Calculated properties

crystal  space group  functional  remark  result  expt.
triclinic Sm₂Mo₄O₁₅  #2  DFT (r2SCAN)  -  atomic volume 15 A^3/atom  volume 15.40 Å³/atom (diffraction)
tetragonal K₂VPN₄  #82  DFT (r2SCAN)  -  hole effective mass in the ab plane 0.92 m₀; mh* (∥ c) 1.2 m₀  -
rhombohedral Pd₄In₃  #148  DFT (r2SCAN)  metallic, and in good metals electrons carry most of the heat  B/G 6.19; speed of longitudinal sound waves 3.80 km s⁻¹; transverse wave speed cT 1.38 km s⁻¹; average sound velocity 1.57 km s⁻¹; Debye temperature 182 K; minimum lattice thermal conductivity 0.55 W/mK  -
monoclinic SiAsS₃  #12  r2SCAN+rVV10  -  G 12.3 GPa; elastic modulus 31.5 GPa; Poisson ratio (ν) 0.27; density 2.97 g/cm^3; modulus of hydrostatic compression 17.4 GPa; universal anisotropy index (5G_V/GR + KV/KR − 6) 9.2  -
cubic HfCoRhZn  #216  DFT (r2SCAN)  -  bulk modulus 166 GPa  -
cubic SrCu₃Rh₄O₁₂  #204  r2SCAN+U  -  3d orbital population per Cu atom (occupied states) 9.2; band center ε_3d − EF of occupied Cu states -3.66 eV; 4d orbital population per Rh atom (occupied states) 7.0; band center ε_4d − EF of occupied Rh states -3.45 eV; 2p orbital population per O atom (occupied states) 4.9; band center ε_2p − EF of occupied O states -4.00 eV  -
monoclinic Sr₂MgZn₂  #15  DFT (r2SCAN)  -  bulk modulus 30 GPa  -
Ca2Rh5B4  Fmmm  DFT (r2SCAN)  -  mean Ca Bader volume 12.8 Å^3; mean Rh Bader volume 17.5 Å^3; mean B Bader volume 9.1 Å^3  -
Sc4Ga2O  P21/m  DFT (r2SCAN)  -  enthalpy of formation -1.3 eV/atom  -
tetragonal Ti₂Pt₂Cu₂ZnAl  #115  DFT (r2SCAN)  -  ωp 3.14 eV; r.m.s. Fermi speed 2.78 ×10⁵ m/s; resistivity–mean free path product (ρλ) 14.8 ×10⁻¹⁶ Ω m²; ωp,min 3.13 eV; ħω_p (max) 3.15 eV; ρλ product along the best axis 14.6 ×10⁻¹⁶ Ω m²  -
tetragonal Cr₃MnGa₂  #99  DFT (r2SCAN)  elastically unstable  density 6.96 g/cm^3  -
LaZn6Ga2  P4/mmm  DFT (r2SCAN)  -  enthalpy of formation -0.3 eV/atom  -
monoclinic Y₁₀Ta₄O₂₅  #6  DFT (r2SCAN)  -  energy offset between the first and second valence bands 0.00 eV  -
monoclinic Ag₂MgMnO₄  #10  r2SCAN+U  -  stiffness matrix element C46 -0.1 GPa  -
Sr2Zn(BO3)2  C2/m  DFT (r2SCAN)  -  magnitude of the Zn quadrupole coupling constant 19.3 MHz; highest nuclear quadrupole resonance frequency of zinc 5.71 MHz; EFG tensor eigenvalue Vzz for B 2.67 ×10²¹ V/m²; EFG asymmetry parameter η at the B site 0.09; magnitude of the B quadrupole coupling constant 2.62 MHz; highest nuclear quadrupole resonance frequency of boron 1.31 MHz  -
tetragonal C₁₆H₁₆BLiO₂₀  #82  r2SCAN+rVV10  -  1s orbital population per H atom (occupied states) 0.7; centroid of the occupied H 1s PDOS (E_VBM = 0) -4.61 eV; 2p orbital population per B atom (occupied states) 1.1; centroid of the occupied B 2p PDOS (E_VBM = 0) -7.36 eV; 2p orbital population per C atom (occupied states) 2.3; centroid of the occupied C 2p PDOS (E_VBM = 0) -5.39 eV  -
tetragonal NbV₂Mo  #123  DFT (r2SCAN)  -  unscreened Drude plasma energy 6.05 eV; unscreened plasma energy (minimum over polarisation directions) 5.04 eV; lowest volume plasmon energy Ep 11.02 eV; opaque-surface solar absorptance α_sol 33 %; fraction of daylight transmitted by a 10-nm-thick film 14 %; hyperbolic bandwidth 0.00 eV  -
monoclinic Cs₂TlMo₃F₁₂  #12  r2SCAN+U  -  Curie temperature TC 3.3 K; molecular-field ordering temperature 12 K; Curie–Weiss temperature -14 K; bandwidth of the spin-wave dispersion 3.3 meV  -
orthorhombic Ag₄In₃Sn  #25  DFT (r2SCAN)  -  Re εr at 633 nm wavelength -26; imaginary part of the dielectric constant at a wavelength of 633 nm 24  -
tetragonal Zr₄GaGe  #97  DFT (r2SCAN)  -  unscreened Drude plasma energy 3.65 eV; unscreened plasma energy (minimum over polarisation directions) 3.28 eV; lowest volume plasmon energy Ep 16.78 eV; opaque-surface solar absorptance α_sol 45 %; fraction of daylight transmitted by a 10-nm-thick film 27 %; hyperbolic bandwidth 0.00 eV  -
monoclinic Rb₅GaCl₆  #12  r2SCAN+rVV10  -  atomic volume 34 A^3/atom  -
tetragonal Sr₄Bi₂O  #107  hybrid DFT (HSE06)  -  theoretical VBM–CBM gap 1.4 eV  -
orthorhombic FePO₄  #61  r2SCAN+U shifted to the HSE06 gap  -  refractive index na at 589 nm 1.67; refractive index nb at 589 nm 1.68; refractive index along the c axis at 589 nm 1.66  FePO4 (heterosite, Pnma): refractive index 1.91 (at 589 nm, greatest principal value, natural mineral, may contain Mn), refractive index 1.86 (at 589 nm, least principal value, natural mineral, may contain Mn)
monoclinic ScGeTe₃  #11  r2SCAN+rVV10  -  orbital-resolved DOS at EF for Sc 3d (eV⁻¹ per Sc atom) 0.23; orbital-resolved DOS at EF for Ge 4s (eV⁻¹ per Ge atom) 0.28; orbital-resolved DOS at EF for Ge 4p (eV⁻¹ per Ge atom) 0.091; orbital-resolved DOS at EF for Te 5s (eV⁻¹ per Te atom) 0.011; orbital-resolved DOS at EF for Te 5p (eV⁻¹ per Te atom) 0.57  -